rock-salt HfN [Fm-3m], Zr substituting for Hf, 6.25% Zr by PBE -> unit-cell parameter a 4.551 Å, average of the 6 shortest interatomic distances from the doping site 2.309 Å, relative change in mean atomic volume 0.215 %
rutile GeO2, substitutional B on the Ge site, 1 in every 8 substituted by LDA -> unit-cell parameter a 4.421 Å, c lattice constant 2.816 Å, average of the 6 shortest interatomic distances from the doping site 1.962 Å, relative change in mean atomic volume -0.098 %
LiFeAs [P4/nmm] by PBEsol -> unit-cell parameter a 3.731 Å, c lattice constant 6.063 Å [experimental value: a = 3.768, c = 6.315 Å (100 K, diffraction)]
Pt3Pd2 [C2/m] by PBEsol -> unit-cell parameter a 4.755 Å, b 2.757 Å, c lattice constant 11.38 Å, D_calc 17.94 g cm⁻³, mean NN distance 2.747 Å, average distance d_avg from Pd to the 12 nearest atoms 2.751 Å
NbC [P63/mmc] by PBE -> unit-cell parameter a 3.118 Å, c lattice constant 5.346 Å, D_calc 7.740 g cm⁻³, mean NN distance 2.242 Å, closest atom–atom distance 2.242 Å [experimental value: NbC (B1 (rock salt), Fm-3m): density = 7.78 g/cm³]
HfTaTe4, 2D sheet by PBE -> unit-cell parameter a 3.819 Å, b 6.630 Å, thickness excluding van der Waals radii 3.632 Å
α-LiGaO2 by PBEsol -> unit-cell parameter a 2.916 Å, c lattice constant 14.43 Å, D_calc 5.094 g cm⁻³, mean NN distance 2.038 Å, average distance d_avg from Ga to the 6 nearest atoms 2.004 Å [experimental value: a = 2.911, c = 14.47 Å (α, trigonal); LiGaO2 (orthorhombic, class 2mm, Pna21): density = 4.19 g/cm³]
Cr [Im-3m] by PBE (remark: doubtful) -> unit-cell parameter a 2.846 Å, D_calc 7.492 g cm⁻³, mean NN distance 2.465 Å, closest atom–atom distance 2.465 Å [experimental value: a = 2.884 Å (bcc, X-ray diffraction), density = 7.19 g/cm³ (wrought metal)]